DFT results

[GGA-PBEsol] Ba2TaIrSe6 [P-3m1, #164]: average volume per atom = 25.3 A^3/atom
[r2SCAN meta-GGA] NbIBr3 [C2/m]: average volume per atom = 33.3 A^3/atom
[HSE06 hybrid DFT] CsHgGaF6 [Pmmm, #47]: computed E_g = 3.90 eV
[GGA-PBE] orthorhombic URe2: ΔH_f = -0.01 eV atom⁻¹
[GGA-PBEsol] CuMnF4 [I4/mcm, #140], compare: mixture: PBEsol band gap = 0.15 eV
[r2SCAN meta-GGA] Fe7As [C2/m, #12]: volumetric mass density = 8.02 g/cm^3, energy above the lowest-energy combination of other phases = -1 meV per atom, cohesive energy per atom = 4.48 eV atom⁻¹, density of states at the Fermi level = 0.44 per eV per atom
[GGA-PBEsol] double perovskite Ca3WO6, compare: structure: PBEsol equilibrium volume = 12.68 A^3/atom, PBEsol formation enthalpy ΔH_f at 0 K = -2.893 eV atom⁻¹; vs experiment: volume 12.91 Å³/atom (diffraction), formation enthalpy -3.0372 eV/atom (298 K)
[r2SCANh] Cd2HfSnO6 [R3, #146]: computed E_g = 3.48 eV